Computed values

4H-silicon carbide [No. 186], uniaxially strained by +1.6% along [1-100] | Vashishta (force field) (remark: without LO-TO splitting) | highest-frequency Γ mode without LO–TO splitting: 1040 cm-1; vs observed: unstrained SiC (3-layer polytype, F-43m): highest zone-centre phonon 795 cm⁻¹ (Raman)
K2TiMoO6 [Amm2] | DFT (r2SCAN) (remark: doubtful) | harmonic average of the effective mass of holes over crystal directions: 1.842 m₀
ScAlB2N4 [No. 156] | PET-OMat-S (machine-learned potential) | enthalpy of formation: -0.86 eV per atom
ordered Ga0.5Al0.5N [No. 156], uniaxially strained by -0.5% along [1-100] | MACE-MPA-0 (machine-learned potential) | lowest optical phonon frequency at Γ (imaginary shown as negative): 172.8 cm-1
In2AlN3 [Cmc21], -1% uniaxial strain along [010] | PET-OMAD-S+D3(BJ) (machine-learned potential) | strain energy: 0.718 meV/atom | tension-positive uniaxial stress: -1.763 GPa
BaSrHfTiO6 [No. 47] | TPSS (remark: doubtful: it includes the strain energy of another functional's geometry) | enthalpy of formation: -3.31 eV per atom
MnWSn [No. 194] | DFT (PBE) | density of states within about 0.2 eV of the Fermi energy: 0.808 states/eV per atom | spin polarization ratio near the Fermi energy: -8.32 % | largest local spin magnetic moment μ_spin: 2.563 Bohr magnetons
WTiSi2 [No. 26] | DFT (PBEsol) | maximum distance from Ti to its first-shell neighbors: 2.599 Å
α-GeTe [R3m] | DFT (PBEsol) | cell volume per atom: 26.0 Å^3/atom; vs observed: GeTe (Fm-3m): volume 26.81 Å³/atom (diffraction)
Pb2SnSeTe2 [P-3m1] | DFT (LDA) (remark: doubtful) | harmonic average of the effective mass of holes over crystal directions: 0.104 m₀
KMgScN2 [No. 115] | AM05 | calculated lowest direct band-gap energy E_dir: 2.522 eV
Pb2SiGeN4 [P3m1], +2% biaxial strain in the (0001) plane, other dimensions held | r2SCAN+rVV10 | calculated Eg: 0.95 eV
Sc2MnS4Cl2 [I4/mmm], +0.75% shear strain between [110] and [001] | DFT (PBE) (remark: doubtful: the average over energy may be far from the value at the Fermi level itself, and can even change the other way) | spin polarization ratio near the Fermi energy: 93.81 %
B2 ZnY [Pm-3m] | MACE-MPA-0 (machine-learned potential) | longitudinal acoustic velocity (polycrystalline average): 4.191 km/s | polycrystalline transverse sound velocity: 2.360 km/s | Debye temperature from elastic wave velocities: 275.4 K; vs observed: Debye temperature 307 K (from the elastic constants, on a single crystal)
Cd5S4Se [Immm] | MACE-MPA-0 (machine-learned potential) | shear modulus (VRH average): 29.74 GPa | E_Hill: 77.77 GPa
In5GaAs6 [No. 8] | AM05 | enthalpy of formation: -0.23 eV per atom
ordered Sn0.5Si0.5O2 [No. 3], +2.4% equibiaxial strain in (010) | rigid-ion Morse (force field) | cell volume per atom: 15.3 Å^3/atom
GaAlO3 [No. 161], +1.6% equibiaxial strain in (0001), other strain components zero | DFT (PBE) | effective mass of electrons: 0.30 m₀
KLiTa2O6 [C2], +2% biaxial strain in the (010) plane, other dimensions held | DFT (PBEsol) | average nearest-neighbor distance ⟨dNN⟩: 2.051 Å | shortest K–neighbor distance in the first coordination shell: 2.627 Å | maximum distance from K to its first-shell neighbors: 3.276 Å
InAlAsSb [No. 156] | DFT (LDA) | enthalpy of formation: -0.20 eV per atom
Hf2ZrNbO8 [No. 25] | DFT (r2SCAN) (remark: doubtful) | density of states within about 0.4 eV of the Fermi energy: 0.254 states/eV per atom
RuCoSi4 [No. 123] | DFT (PBE) | density of states within about 0.2 eV of the Fermi energy: 0.440 states/eV per atom
SnCdO2 [No. 99], cell parameters taken from SnZnO2 | PBE+D3(BJ) | effective mass of electrons: 0.34 m₀
ordered CdSe0.25Te0.75 [No. 156] | DFT (PBE) | cell volume per atom: 34.6 Å^3/atom
PbSi2C3 [No. 156] | PW91 | enthalpy of formation: 0.58 eV per atom
Ba2SrMn3O9 [No. 194] | PBE+U | magnetic moment per atom: 0.00 μ_B/atom
BeZn4Se5 [No. 119] | DFT (PBE) | a-axis lattice constant: 3.961 Å | cell length c: 28.29 Å | mass density: 4.980 g/cm³ | average nearest-neighbor distance ⟨dNN⟩: 2.418 Å
GeIn2S2Te2 [No. 160] | DFT (LDA) | cell volume per atom: 24.1 Å^3/atom
PtPbSTe [No. 160] | DFT (PBEsol) | cell volume per atom: 23.6 Å^3/atom
Ga3As2Sb [No. 119] | SevenNet-0 (machine-learned potential) | cell volume per atom: 25.7 Å^3/atom
Hf2Nb2C3N [No. 160] | PET-MAD-S 1.6 (machine-learned potential) (remark: without LO-TO splitting) | highest-frequency Γ mode without LO–TO splitting: 663 cm-1
ordered Ta0.5Nb0.5C [No. 187] | DFT (PBEsol) | lowest optical phonon frequency at Γ (imaginary shown as negative): 120.0 cm-1